With r2SCAN+D4, we obtain for trigonal (CNCl)(CCl4) (P3m1, no. 156) a computed smallest direct band-gap energy Eg,dir of 4.36 eV.

Calculations on tetragonal UNBr (uranium nitride bromide) (I4/mmm, no. 139) with r2SCAN+rVV10 (remark: the magnetic order is undecided) yield a maximum local moment m_max of 1.61 Bohr magnetons, a magnetization of 0.33 T, an absolute DOS spin polarization at EF of 100 % and an E(lowest non-FM order) − E(FM) of 0.0 meV per magnetic atom.

Calculations on orthorhombic PdCrO4 (Pmn21, no. 31) with r²SCAN yield a computed electronic band gap of 0.54 eV.

With r2SCAN+rVV10, we obtain for monoclinic Mn3CrWN5 (P21, no. 4) an average volume per atom of 12.2 A^3/atom.

With r²SCAN, we obtain for Mn2BC2 (I4/mmm) an average volume per atom of 13.1 A^3/atom.

As measured, K4BeP2 (R-3m) has a volume of 32.36 Å³/atom (diffraction). With r2SCAN+rVV10, we obtain for monoclinic K4BeP2 (C2/m, no. 12) an average volume per atom of 28.7 A^3/atom.

Calculations on hexagonal Zr5ZnSb3 (P63/mcm, no. 193) with r²SCAN yield a magnetic moment per atom of 0.00 μB/atom.

With r2SCAN+rVV10, we obtain for orthorhombic CsZnAs (Cmcm, no. 63) an E_f of -0.45 eV/atom.